{"compound": "tetragonal InZn₂", "space_group": "I4/mmm", "method": "PET-OMat-S (machine-learned potential)", "remark": "without LO-TO splitting", "top zone-centre optical mode [cm-1]": 123}
{"compound": "HfO2", "space_group": "Pa-3", "system": "on the lattice of RuO2", "experiment": "unstrained HfO2 (P21/c): highest zone-centre phonon = 773 cm⁻¹ (Raman scattering)", "method": "DFT-PBEsol", "remark": "without LO-TO splitting", "top zone-centre optical mode [cm-1]": 879}
{"compound": "monoclinic Sr₂In₂O₅", "space_group": "C2/m", "method": "DFT-r2SCAN", "remark": "without LO-TO splitting", "top zone-centre optical mode [cm-1]": 577}
{"compound": "Ba2NbSnO6", "space_group": "P4/mmm", "method": "DFT-PBEsol", "remark": "without LO-TO splitting", "top zone-centre optical mode [cm-1]": 588}